Calculated properties

According to HISS, CGe2SiSn4 (#38) has a volume of 24.4 Å^3/atom. At the WC level, O2Si (#62) shows a calculated electronic band gap of 6.04 eV. In the lab, O2Si (phase not stated) shows a band gap of 9.0 eV (300 K). According to rMGGAC, B2CdGeO6 (#148) has an effective mass of electrons of 0.48 m₀. At the DFT (PBEsol) level, As2CsMg4P (#123) shows a calculated Eg (direct) of 1.199 eV. At the PET-OMAD-S (machine-learned potential) level, BSi2As (I-42d) (at 4.5 GPa) (remark: without LO-TO splitting) shows an ω_max(Γ) of 793 1/cm. At the TM level, Fe2Pt (#225) shows a volume of 16.0 Å^3/atom. At the HSE06 hybrid DFT level, SbSc (#194) (at 2 GPa) shows a density of states within about 0.2 eV of the Fermi energy of 0.149 states/eV per atom. According to DFT (PBEsol), AlPtTa (#216) has a C44 of 101.2 GPa, a polycrystalline Poisson's ratio ν (Hill average) of 0.307, a polycrystalline longitudinal elastic wave velocity vl of 4.948 km/s, a transverse wave speed cT in a polycrystalline solid of 2.612 km/s and an elastic-constant Debye temperature TD of 331.4 K. According to r2SCAN meta-GGA, Cu5Ti (#65) (at the lattice parameters of TiPt5) has a density of states within about 0.2 eV of the Fermi energy of 0.809 states/eV per atom. At the HSE06 hybrid DFT level, ordered Ga0.5Al0.5BN2 (#160) (at 20 GPa) shows a calculated Eg (direct) of 5.343 eV. According to r2SCAN meta-GGA, In4PBi2Sb (P-4m2) has a crystallographic density Dx of 6.253 g/cm^3, a mean NN distance of 2.780 Å, an a of 4.587 Å, a unit cell dimension c of 13.00 Å and a mean distance between the bismuth site and the 4 closest atoms of 2.883 Å. At the HISS level, ordered Cd0.25Zn0.75O (#160) shows a calculated Eg (direct) of 2.433 eV. Measurements on Cd0.25Zn0.75O (alloy, P63mc) find a band gap of 2.46 eV (film, near-band-edge luminescence). At the TM level, V3CN2 (Amm2) shows a density of states within about 0.2 eV of the Fermi energy of 0.279 states/eV per atom. At the r2SCAN+rVV10 level, CuInMn2S4 (#121) shows a volume of 20.9 Å^3/atom. According to r2SCAN meta-GGA, Ag2BGaSe4 (#82) has a bulk modulus B0 of 67 GPa. According to r2SCAN meta-GGA, GeHfN4Sn2 (#8) (uniaxial strain ∥ [010]: +1%) (remark: without LO-TO splitting) has an ω_max(Γ) of 776 1/cm. At the SevenNet-l3i5 (machine-learned potential) level, Ti2S3 (Immm) shows a highest Γ-point phonon frequency of the simulation cell of 343.2 1/cm. At the HSE06 hybrid DFT level, GaAl3As3Sb (P3m1) (-1.2% biaxial strain in the (0001) plane) shows an out-of-plane strain ε⊥ for the (0001) orientation of 0.519 %. According to rVV10, Mo2O8Zr (#12) ([100]–[010] shear strain: +3.38%) has a lowest optical-branch frequency at the BZ center (negative for an imaginary mode) of 66.38 1/cm. According to PET-OMAD-S (machine-learned potential), PbS2 (I4/mcm) has a formation energy from the elements of -0.34 eV/atom. According to WC, AlN2STi4 (#187) (at the lattice parameters of Ti4AlC2S) has a density of states within about 0.2 eV of the Fermi energy of 0.541 states/eV per atom. According to DFT (PBEsol), palmierite-type Ba3Nb2O8 (-2% equibiaxial strain in (10-10)) has a strain energy per atom of 6.411 meV atom⁻¹ and a ⟨σ∥⟩ (tension positive) of -3.085 GPa. According to PET-OMat-S (machine-learned potential), TaZnAl (P4/nmm) has a formation energy from the elements of -0.10 eV/atom. According to MACE-MPA-0 (machine-learned potential), AuCaInLa (#216) has a volume of 27.8 Å^3/atom. At the HSE06 hybrid DFT level, As2MgSn (#33) (remark: without LO-TO splitting) shows an ω_max(Γ) of 287 1/cm. At the MACE-MPA-0 (machine-learned potential) level, ordered Ge0.25Si0.75 (#122) shows a lowest optical-branch frequency at the BZ center (negative for an imaginary mode) of 123.9 1/cm. At the HSE06 hybrid DFT level, Al2Ga5P3Sb4 (#160) (at 1.5 GPa) shows a calculated Eg (direct) of 0.191 eV. At the HISS level, AgCa3 (#221) shows a calculated electronic band gap of 0.00 eV. According to DFT (PBEsol), ordered Zn0.5Cd0.5S0.5Se0.5 (#8) (at 1.5 GPa) (remark: doubtful) has a low-frequency dielectric constant of 9.7. At the optB86b-vdW level, In2Se (P-3m1) (-1.5% biaxial strain in the (11-20) plane, other dimensions held) shows a density of states within about 0.2 eV of the Fermi energy of 0.303 states/eV per atom, an average vF of 8.444 10⁵ m/s, a strain energy per atom of 3.175 meV atom⁻¹ and a ⟨σ∥⟩ (tension positive) of -1.232 GPa. At the r2SCAN+SOC level, CuPdTi (#107) shows a density of states within about 0.2 eV of the Fermi energy of 0.521 states/eV per atom and an average vF of 3.323 10⁵ m/s. According to r2SCAN meta-GGA, BaN2 (#15) has an intrinsic resistivity at 300 K of 14.7 uOhm cm.